First-principles data

At the r²SCAN level, Ra2ZrSi2O8 (P4bm) (temperature: 300) shows a lattice thermal conductivity along the c axis at room temperature (BTE, r2SCAN) of 0.57 W/m-K.
According to r²SCAN, thortveitite (scandium disilicate) (temperature: 300) has a lattice thermal conductivity along the c axis at room temperature (BTE, r2SCAN) of 10.61 W/m-K. Experimentally, it has a thermal conductivity of 9.3 W/(m K) (polycrystal, 295 K, steady-state thermoreflectance).
At the r2SCAN+rVV10 level, copper tantalum telluride (No. 215) (temperature: 300) shows a lattice thermal conductivity along the c axis at room temperature (BTE, r2SCAN) of 5.07 W/m-K.
At the r²SCAN level, GaO (Aea2) (temperature: 300) shows a lattice thermal conductivity along the c axis at room temperature (BTE, r2SCAN) of 26.04 W/m-K.
At the r²SCAN level, Ga4Si3O12 (No. 122) (temperature: 300) shows a lattice thermal conductivity along the c axis at room temperature (BTE, r2SCAN) of 7.99 W/m-K.
At the r2SCAN+rVV10 level, In4P2Te3 (Imm2) (temperature: 300) shows a lattice thermal conductivity along the c axis at room temperature (BTE, r2SCAN) of 2.72 W/m-K.
At the r²SCAN level, Ru4ThAs10P2 (No. 12) (temperature: 300) shows a lattice thermal conductivity along the c axis at room temperature (BTE, r2SCAN) of 5.45 W/m-K.
At the r²SCAN level, LiNaKP7 (No. 19) (temperature: 300) shows a lattice thermal conductivity along the c axis at room temperature (BTE, r2SCAN) of 0.49 W/m-K.
At the r²SCAN level, SnHfTe3 (No. 70) (temperature: 300) shows a lattice thermal conductivity along the c axis at room temperature (BTE, r2SCAN) of 1.10 W/m-K.
According to r²SCAN, In7CuSe10 (No. 1) (temperature: 300) has a lattice thermal conductivity along the c axis at room temperature (BTE, r2SCAN) of 1.46 W/m-K.
At the r²SCAN level, ZnBeO2 (I-42d) (temperature: 300, grain: 20) shows a lattice thermal conductivity along the c axis at room temperature (BTE, r2SCAN) of 23.50 W/m-K.
At the r²SCAN level, Ge3As4 (No. 62) (temperature: 300) shows a lattice thermal conductivity along the c axis at room temperature (BTE, r2SCAN) of 26.14 W/m-K.
According to r²SCAN, braggite (Pt3PdS4) (temperature: 300) has a lattice thermal conductivity along the c axis at room temperature (BTE, r2SCAN) of 24.15 W/m-K and an increase in κL from natural abundance to isotopically pure at room temperature in r2SCAN of 8.8 %.
At the r²SCAN level, Ta2Th2ON4S2 (No. 139) (temperature: 300) shows a lattice thermal conductivity along the c axis at room temperature (BTE, r2SCAN) of 4.23 W/m-K.
At the r²SCAN level, zincblende boron phosphide (No. 216) (temperature: 300, grain: 20) shows a lattice thermal conductivity along the c axis at room temperature (BTE, r2SCAN) of 470.16 W/m-K. In experiments on it, the thermal conductivity is 4.6 W/(cm K) (zincblende).
At the r²SCAN level, RbB2PO6 (No. 122) (temperature: 300) shows a lattice thermal conductivity along the c axis at room temperature (BTE, r2SCAN) of 2.19 W/m-K.
At the r2SCAN+rVV10 level, SnGeO4 (No. 65) (temperature: 300) shows a lattice thermal conductivity along the c axis at room temperature (BTE, r2SCAN) of 39.33 W/m-K.
According to r²SCAN, B3 zinc(II) oxide (temperature: 300) has a lattice thermal conductivity along the c axis at room temperature (BTE, r2SCAN) of 52.95 W/m-K and a lattice heat conductivity over linear thermal expansivity (λ_lat/α) at room temperature with the r2SCAN functional of 14.27 MW/m. As measured, ZnO (P63mc) has a thermal conductivity of 54 W/(m K) (single crystal, along c, 300 K).
According to r²SCAN, platinum diselenide (No. 227) (temperature: 300) has a lattice thermal conductivity along the c axis at room temperature (BTE, r2SCAN) of 24.51 W/m-K and an increase in κL from natural abundance to isotopically pure at room temperature in r2SCAN of 4.1 %. Experiment gives PtSe2 (P-3m1) a thermal conductivity of 4.6 W/(m K) (give or take 0.7, along c, at room temperature, by frequency-domain thermoreflectance, on a bulk crystal).
At the r²SCAN level, AlSi4As (Pmn21) (temperature: 300) shows a lattice thermal conductivity along the c axis at room temperature (BTE, r2SCAN) of 37.69 W/m-K.
At the r2SCAN+rVV10 level, In2MgGeN4 (No. 82) (temperature: 300, grain: 20) shows a lattice thermal conductivity along the c axis at room temperature (BTE, r2SCAN) of 43.48 W/m-K.
At the r²SCAN level, Nb3YO6 (No. 182) (temperature: 300) shows a lattice thermal conductivity along the c axis at room temperature (BTE, r2SCAN) of 11.73 W/m-K.
According to r²SCAN, MgZnO2 (P3m1) (temperature: 300) has a lattice thermal conductivity along the c axis at room temperature (BTE, r2SCAN) of 34.85 W/m-K.
At the r²SCAN level, calcite-type gallium borate (temperature: 300, grain: 20) shows a lattice thermal conductivity along the c axis at room temperature (BTE, r2SCAN) of 17.52 W/m-K.
According to r²SCAN, PbCs4Si3 (No. 218) (temperature: 300) has a lattice thermal conductivity along the c axis at room temperature (BTE, r2SCAN) of 0.23 W/m-K.
At the r2SCAN+rVV10 level, Tl3GeTe3 (R-3) (temperature: 300) shows a lattice thermal conductivity along the c axis at room temperature (BTE, r2SCAN) of 0.21 W/m-K.
According to r2SCAN+rVV10, ThBa2Te4 (No. 55) (temperature: 300) has a lattice thermal conductivity along the c axis at room temperature (BTE, r2SCAN) of 2.41 W/m-K.
At the r2SCAN+rVV10 level, Sn3PbSe4 (No. 6) (temperature: 300) shows a lattice thermal conductivity along the c axis at room temperature (BTE, r2SCAN) of 1.08 W/m-K.
According to r²SCAN, Ge2SiO6 (No. 136) (temperature: 300) has a lattice thermal conductivity along the c axis at room temperature (BTE, r2SCAN) of 42.39 W/m-K.
According to r²SCAN, ZnPdO2 (P42/mmc) (temperature: 300) has a lattice thermal conductivity along the c axis at room temperature (BTE, r2SCAN) of 18.02 W/m-K.
At the r2SCAN+rVV10 level, ZnMgSe2 (No. 160) (temperature: 300) shows a lattice thermal conductivity along the c axis at room temperature (BTE, r2SCAN) of 12.49 W/m-K and a gain in phonon thermal conductivity at room temperature on removing isotope scattering (r2SCAN with a dispersion correction) of 6.2 %.
At the r2SCAN+rVV10 level, Be3PdTe4 (P42/mmc) (temperature: 300) shows a lattice thermal conductivity along the c axis at room temperature (BTE, r2SCAN) of 7.32 W/m-K.